DFT results

Fe4BaO7 (P63/m), +2.25% [1-100] uniaxial strain by r2SCAN (remark: not the ground state) => largest local spin magnetic moment μ_spin 4.099 Bohr magnetons, E_strain 2.681 meV per atom, uniaxial stress (tension positive) 2.793 GPa
chalcopyrite MgSiP2 (I-42d), +1% uniaxial strain along [100], other dimensions held by r2SCAN => theoretical energy gap 1.62 eV [experiment: unstrained MgSiP2 (chalcopyrite, I-42d): band gap 2.34 eV (UV-vis-NIR transmittance)]
CuIrW (I4mm) by PET-OMat-S (machine-learned potential) => lowest zone-center optical phonon frequency (negative if imaginary) 139.7 cm⁻¹
InMoMg2O6 (R3), under biaxial strain of -1% in the (0001) plane by HSE06 => largest local spin magnetic moment μ_spin 0.871 Bohr magnetons, E_strain 2.566 meV per atom, average in-plane stress (σ_xx + σ_yy)/2 (tensile > 0) -3.488 GPa
SnGe4SiN8 (I-4) by r2SCAN => unit-cell parameter a 6.869 angstrom, c 6.892 angstrom, mass density 5.611 g cm⁻³, average nearest-neighbor distance 1.815 angstrom
CsI3 (R-3m) by PBEsol => m_e* 1.06 m0
PbZr2La (Cmcm) by WC => ΔE_f -0.32 eV/atom
NbTi3C2N2 (R-3m), P = 9 GPa by r2SCAN => average volume per atom 9.8 Å³/atom